{"formula": "Pt₅Zn₂Si", "sg": "Pbam", "xc": "r2SCAN", "formation energy [eV per atom]": -0.61}
{"formula": "α-zinc phosphate", "xc": "HSE06 (on a learned potential's structures, which DFT didn't relax again where its forces were small, with any size correction from that potential's own relaxations, and in HSE06's lattice)", "remark": "here with no correction for the supercell's size", "3D migration barrier of interstitial H (HSE06) [eV]": 0.845}
{"formula": "HgZn₂S₃", "sg": "Cc", "xc": "HSE06", "calculated bandgap [eV]": 2.16}
{"formula": "HgCd₃Pb₂ (10-14)", "sg": "R-3m", "xc": "r2SCAN", "work function φ [eV]": 3.92}
{"formula": "Ba₂PbO₃", "sg": "P2₁/c", "xc": "r2SCAN", "formation energy [eV per atom]": -2.31}
{"formula": "Ca₂SbH", "sg": "P4/nmm", "xc": "r2SCAN", "density [g/cm³]": 3.69, "energy relative to competing phases [meV/atom]": 20, "cohesive energy per atom [eV per atom]": 3.32}
{"formula": "Cu₂GaBSe₄", "sg": "I-4", "case": "neutral vacant copper site (Va_Cu), Cu-rich", "xc": "r2SCAN", "defect formation energy [eV]": 0.08}
{"formula": "CaCdSb₂ (410)", "sg": "Pnma", "xc": "r²SCAN+rVV10", "work function φ [eV]": 3.90}
{"formula": "Sc₂GeO₅", "sg": "C2/c", "xc": "r²SCAN+rVV10", "total magnetic moment per atom [Bohr magnetons per atom]": 0.00}
{"formula": "CsWN₂", "sg": "Fd-3m", "xc": "HSE06", "calculated bandgap [eV]": 0.00}
{"formula": "HfAl₂Ge", "sg": "I4/mmm", "xc": "r²SCAN+rVV10", "bulk modulus B0 [GPa]": 120}
{"formula": "K₂SnTe₃", "sg": "Cmce", "xc": "HSE06", "total magnetic moment per atom [Bohr magnetons per atom]": 0.00}
{"formula": "chalcopyrite magnesium germanium phosphide", "xc": "r²SCANh", "formation energy [eV per atom]": -0.41}
{"formula": "BaLa₄Ag₅", "sg": "P4/mmm", "xc": "r2SCAN", "formation energy [eV per atom]": -0.25}
{"formula": "D019 Mn₃Ga (20-21)", "sg": "P6₃/mmc", "xc": "r2SCAN", "surface energy γ [J/m^2]": 1.47}
{"formula": "Ti₅Te₈ (11-1)", "sg": "C2/m", "xc": "r2SCAN", "surface energy γ [J/m^2]": 0.27}
{"formula": "Hf₄C₃", "sg": "R-3m", "xc": "PBEsol", "total magnetic moment per atom [Bohr magnetons per atom]": 0.00}
{"formula": "Bi₅Fe₂O₁₂", "sg": "C2/m", "xc": "HSE06", "calculated smallest valence-to-conduction band separation at the same k-point [eV]": 0.17}
{"formula": "Zn₂TaN₃", "sg": "Cmc2₁", "case": "nitrogen self-interstitial (Nᵢ)", "xc": "r²SCAN, against HSE06's band edges", "EC − ED [eV]": 2.04, "acceptor transition level relative to the valence band maximum [eV]": 2.31, "deepest defect transition level, from the nearer of the VBM and CBM [eV]": 1.45}
{"formula": "Ca₃PdV₄(PO₄)₈", "sg": "C2/m", "xc": "r²SCAN+U", "formation energy [eV per atom]": -2.60}
{"formula": "Mg₃InN", "sg": "Pm-3m", "xc": "r2SCAN", "density [g/cm³]": 4.04, "energy relative to competing phases [meV/atom]": 99, "cohesive energy per atom [eV per atom]": 2.89, "D(EF) [per eV per atom]": 0.26}
{"formula": "Ca₃Pd₂Bi₃", "sg": "Cmcm", "xc": "r²SCAN+rVV10", "average vacancy-set energy [eV]": 1.00}
{"formula": "ZnAlPSe", "sg": "R3m", "case": "arsenic at the selenium position (As_Se)", "xc": "r²SCAN, against HSE06's band edges", "acceptor transition level relative to the valence band maximum [eV]": 0.73, "deepest defect transition level, from the nearer of the VBM and CBM [eV]": 0.73}
{"formula": "α-chromium", "case": "no spin", "xc": "r²SCAN+rVV10", "volume [A^3/atom]": 11.2, "experiment": "Cr (Im-3m): volume 11.99 Å³/atom (diffraction)"}